{"formula": "SnSb2Te4", "sg": "R-3m, #166", "case": "nanosheet, 2 layers", "xc": "DFT-r2SCAN", "theoretical direct gap E_g,dir [eV]": 0.493}
{"formula": "(11-20) InGaP2 surface", "sg": "P3m1, #156", "case": "6.0 Å film", "experiment": "bulk InGaP2 (alloy, F-43m): band gap = 1.9 eV (295 K)", "xc": "HSE06@PBE", "theoretical direct gap E_g,dir [eV]": 2.116}
{"formula": "(0 1 0) Li3Zn2SbO6 surface", "sg": "C2/m, #12", "case": "13.4 Å film", "xc": "DFT-PBEsol", "theoretical direct gap E_g,dir [eV]": 2.498}
{"formula": "gallium(II) sulfide (GaS)", "sg": "P63mc, #186", "case": "nanosheet, 3 layers", "experiment": "bulk GaS (phase not stated): smallest direct gap = 3.05 eV (single crystal, 77 K)", "xc": "HSE06@PBE", "theoretical direct gap E_g,dir [eV]": 2.840}
{"formula": "(1 0 0) Ga3Al2AsSb4 surface", "sg": "Imm2, #44", "case": "8.6 Å film", "xc": "DFT (LDA)", "theoretical direct gap E_g,dir [eV]": 0.441}
{"formula": "(0001) β-silicon nitride surface", "case": "5.8 Å film", "experiment": "bulk Si3N4 (γ, spinel, Fd-3m): band gap = 5.05 eV (direct)", "xc": "DFT-PBE", "theoretical direct gap E_g,dir [eV]": 2.323}
{"formula": "ZrSnS4", "sg": "P2/m", "case": "sheet, 1 layer", "xc": "DFT-HSE06", "theoretical direct gap E_g,dir [eV]": 1.799}
{"formula": "MoSeTe", "sg": "P-3m1, #164", "case": "nanosheet, 4 layers", "xc": "PBE+D3(BJ)", "theoretical direct gap E_g,dir [eV]": 1.308}
{"formula": "(0 1 0) monoclinic hafnium oxide surface", "case": "5.2 Å film", "experiment": "bulk HfO2 (monoclinic, P21/c): smallest direct gap = 5.61 eV (powder, 300 K, diffuse reflectance)", "xc": "DFT-PBE", "theoretical direct gap E_g,dir [eV]": 1.909}
{"formula": "ZrSn2S6", "sg": "C2/m", "case": "sheet, 2 layers", "xc": "HSE06@PBE", "theoretical direct gap E_g,dir [eV]": 2.296}
{"formula": "(11-20) hexagonal yttrium oxide surface", "sg": "P-3m1, #164", "case": "3.6 Å film", "experiment": "bulk Y2O3 (Ia-3): band gap = 5.6 eV (approximate)", "xc": "HSE06@PBE", "theoretical direct gap E_g,dir [eV]": 4.556}
{"formula": "CdBrI", "sg": "P3m1", "case": "sheet, 1 layer", "xc": "r2SCAN+rVV10", "theoretical direct gap E_g,dir [eV]": 3.092}
{"formula": "CuPt-ordered GaAlAs2", "sg": "R3m, #160", "xc": "DFT-HSE06", "theoretical direct gap E_g,dir [eV]": 1.695}
{"formula": "PbGeBr2I2", "sg": "P2/m, #10", "case": "nanosheet, 3 layers", "xc": "DFT (LDA)", "theoretical direct gap E_g,dir [eV]": 2.008}
{"formula": "alpha-cristobalite SiO2", "sg": "P43212", "case": "(001) surface, 5.3 Å film", "experiment": "bulk SiO2 (P42/mnm): optical gap = 8.75 eV (single crystal, 290 K, optical absorption threshold)", "xc": "DFT-PBE", "theoretical direct gap E_g,dir [eV]": 3.697}
{"formula": "Ga3AlAs4", "sg": "P3m1", "experiment": "Ga0.75Al0.25As (alloy, F-43m): band gap = 1.81 eV (film, 300 K, direct, reflectivity)", "xc": "WC", "theoretical direct gap E_g,dir [eV]": 0.604}